Computed values

MACE-MPA-0 (machine-learned potential) gives Cu5Si (space group P-62m) a bulk modulus B_0 of 145 GPa.
AM05 predicts that Zr6SiAs2 (space group No. 189) (remark: doubtful: it includes the strain energy of another functional's geometry) has a ΔE_f of -0.95 eV per atom.
MACE-MPA-0 (machine-learned potential) predicts that SbAlAs2 (space group No. 156) has a lowest zone-centre optic mode frequency (negative when imaginary) of 36.81 cm⁻¹.
LC-ωPBE gives LaPtSbO6 (space group P-31m) a calculated band gap of 8.20 eV.
HSE06+BSE gives H5NCl2 (space group No. 44) a binding energy of the first direct exciton of 1.192 eV, an energy of the first bright exciton of 5.679 eV and a refractive index n at 589 nm with electron-hole interaction of 1.685.
rev-vdW-DF2 gives TaNbMoS6 (space group No. 8) a ΔE_f of -1.08 eV per atom.
PBEsol+SOC predicts that Ti2Fe2In (space group No. 127) has a density of states N(E) averaged over approximately E_F ± 0.2 eV of 0.914 states/eV per atom, a maximum local spin moment of 1.714 μB and a largest absolute orbital contribution to an atom's magnetic moment of 0.057 μB.
rev-vdW-DF2 predicts that H3PO4 (space group No. 8) (at a pressure of 2 GPa) has a volume per atom of 8.4 Å3/atom. In the lab, H3PO4 (P212121) at ambient pressure shows a volume of 8.80 Å³/atom (293 K, diffraction).
rigid-ion Morse (force field) gives tetragonal SrSnO3 (space group I4/mcm) (-1.5% biaxial strain in the (001) plane) a volume per atom of 13.1 Å3/atom. Measurements on unstrained SrSnO3 (Pnma) find a volume of 13.13 Å³/atom (diffraction).
MACE-MPA-0 (machine-learned potential) gives CuAu5In2 (space group No. 25) a ΔE_f of -0.10 eV per atom.
HISS gives Zr8Ir5RhFe2 (space group No. 8) a density of states N(E) averaged over approximately E_F ± 0.4 eV of 0.521 states/eV per atom.
GGA-PBEsol predicts that Sc6Ru4FeCo (space group No. 123) has a volume per atom of 15.6 Å3/atom.
OFR2 predicts that YPtMn (space group No. 51) (keeping the YNiMn lattice) has a density of states N(E) averaged over approximately E_F ± 0.2 eV of 0.702 states/eV per atom.
LDA predicts that K2SI3Br3 (space group No. 42) has a volume per atom of 31.1 Å3/atom.
LDA gives GeBi2Se2Te2 (space group No. 166) (at a pressure of 4 GPa) a volume per atom of 25.4 Å3/atom.
r²SCAN gives ordered Ba0.5Sr0.5HfO3 (space group No. 121) a volume per atom of 14.0 Å3/atom.
vdW-DF gives C7H5IO2 (space group No. 4) (at a pressure of 4.5 GPa) a harmonic mean of the directional hole effective masses of 1.192 m_0.
HSE06@PBE gives Rh2O3(II)-type In2O3 (+1.2% [001]/[010] shear strain) a calculated band gap of 2.40 eV. When unstrained In2O3 (cubic, Ia-3) is measured, the band gap is 2.6 eV (indirect, forbidden).
GGA-PBEsol predicts that CrNi7 (space group No. 225) has a volume per atom of 10.6 Å3/atom.
MS0 gives Hf6Co4Cu5Au (space group No. 38) (-2.4% [001] uniaxial strain, lateral dimensions fixed) a density of states N(E) averaged over approximately E_F ± 0.4 eV of 0.712 states/eV per atom.
r²SCAN predicts that SrPbSn2O6 (space group No. 125) has a harmonic mean of the directional hole effective masses of 1.360 m_0 and an energy relative to the I-42m ordering of 0.993 meV per atom.
r²SCAN gives LiTaO3 (space group No. 167) (+4.5% [0001]/[1-100] shear strain) a calculated band gap of 3.67 eV. As measured, unstrained LiTaO3 (R3c) has a band gap of 4.71 eV (UV absorption edge).
PET-OMat-S (machine-learned potential) predicts that MnGe3SSe3 (space group Cm) (remark: not the ground state) has a ΔE_f of -0.26 eV per atom.
vdW-DF2 gives Zr4Pd4In2BiSb (space group No. 82) (+1.5% (001) biaxial strain, out-of-plane dimension fixed) a calculated E_g^dir of 0.431 eV.